{"formula": "SiO2", "sg": "P6222", "xc": "PBE", "remark": "doubtful", "direction-averaged hole mass m_h (harmonic mean) [m₀]": 2.739}
{"formula": "ZnWO4", "case": "sheet, +1% biaxial strain in its plane", "xc": "LDA", "electron affinity [eV]": 4.55}
{"formula": "Pt2PdNiGe4", "sg": "Pm", "case": "at 1.5 GPa", "xc": "WC", "average DOS within approximately ±0.2 eV of the Fermi level [states/eV per atom]": 0.297}
{"formula": "ordered HgSe0.2Te0.8", "sg": "I4/mmm", "case": "lattice parameters set to Pb5SeTe4 values", "xc": "r2SCAN", "average distance from each atom to its closest neighbor [Å]": 2.870, "mean Hg-site bond distance (CN = 6) [Å]": 3.245}
{"formula": "GeSi2", "sg": "Cm", "case": "uniaxial strain ε = +1% along [010]", "xc": "PET-OMAD-S (machine-learned potential)", "volume [Å³/atom]": 20.9}
{"formula": "CO2", "sg": "Fd-3m", "xc": "PBE", "remark": "without LO-TO splitting", "top zone-centre optical mode [cm^-1]": 1350, "measured": "CO2 (alpha-CO2 (cubic), Pa-3): highest zone-centre phonon = 2344 cm⁻¹ (film, 65 K, infrared transmission spectroscopy)"}
{"formula": "Ba2O9SrTi3", "sg": "P4mm", "case": "(001) plane strained biaxially by -2.4%", "xc": "PBE", "CBM effective mass [m₀]": 0.67}
{"formula": "CaO6Sn2Sr", "sg": "P4/mmm", "xc": "PBE", "volume [Å³/atom]": 14.0}
{"formula": "Co3InSnS2", "sg": "R-3m", "xc": "SCAN", "calculated E_gap [eV]": 0.31}
{"formula": "tetragonal Ruddlesden-Popper Hf2O7Sr3", "sg": "I4/mmm", "case": "uniaxial strain ε = -1.2% along [110]", "xc": "CHGNet 0.3.0 (machine-learned potential)", "strain energy [meV/atom]": 0.861, "longitudinal stress in uniaxial tension (+) or compression (−) [GPa]": -1.591}
{"formula": "YSc", "sg": "P-6m2", "case": "+2.4% biaxial strain in the (0001) plane", "xc": "PBE", "lowest zone-center optical phonon frequency (negative if imaginary) [cm^-1]": 115.7}
{"formula": "Pd2In3", "sg": "P-3m1", "xc": "PBE", "volume [Å³/atom]": 20.7}